PBE gives Ta substituting for Zr (site 1 of 2) in HfZr2TiSi4 in Pm (12.5% Ta) an electronic DOS in a window of about ±0.4 eV centered on the Fermi energy of 0.349 states/eV per atom.
In the lab, LuN (Fm-3m) shows a = 4.76 Å (powder) and a density of 11.6 g/cm³. LDA predicts that rock-salt lutetium(III) nitride has an a-axis length of 4.662 Å, a ρ_calc of 12.38 g/cm^3, an average nearest-neighbor distance of 2.331 Å and an average distance d_avg from Lu to the 6 nearest atoms of 2.331 Å.
PBE predicts that the (11-20) hexagonal HfN2W surface in P-6m2 (5.8 Å thick layer) has a workfunction of 4.10 eV.
PBEsol gives a (111) slab of disodium sulfide (roughly 11 angstroms thick) an ionisation energy of 4.06 eV.
PW91 gives the (110) rock-salt strontium monotelluride surface (9.4 Å thick layer) (remark: doubtful: it includes the strain energy of another functional's geometry) a γ_surf of 0.56 J/m^2.
PBEsol gives a neutral Al-on-P antisite defect (Al(P)) in trigonal Al2As2GaP in P3m1 (24-atom supercell, referenced to the pure elements) (remark: doubtful) an energy of formation of 3.76 eV.
PBEsol gives a neutral Si vacancy (site 1 of 2) in GeSiO4 in Pmmm (36-atom cell, from the pure elements) an energy of formation of 14.27 eV.
As measured, Fe (Im-3m) has a mean surface energy of 1.95 J/m² (in ultra high vacuum or helium). r2SCAN+rVV10 predicts that the (001) bcc elemental iron surface (4.2 Å thick layer) (remark: doubtful: it includes the strain energy of another functional's geometry) has a γ_surf of 2.73 J/m^2.
Measurements on MoS4W (alloy, P63/mmc) find an optical gap of 1.87 eV (1 layer, reflectance contrast at room temperature). HSE06@PBE gives an atomically thin sheet of monoclinic MoS4W in C2/m (2 monolayers) a calculated band gap of 1.82 eV.
r2SCAN predicts that triclinic Ge5SiSn6 in P1 has an a-axis length of 4.322 Å, a unit-cell parameter b of 7.499 Å and a c of 11.41 Å.
PBEsol gives a neutral C-site vacancy (v(C)) in rock-salt vanadium(IV) carbide (32-atom host supercell) a mean outward displacement of first-shell atoms from the defect site of 0.135 Å and a greatest distance moved by any host atom of 0.135 Å.
When undoped Cu2ZnSnSe4 (I-4) is measured, the band gap is 1.0 eV (direct). r2SCAN predicts that Ge substituting for Sn in Cu2ZnSnSe4 in I-42m (1 in 4) has a calculated largest spacing between adjacent energy levels near the Fermi level of 0.344 eV and a calculated energy of the lowest unoccupied state relative to the highest occupied state of 0.000 eV.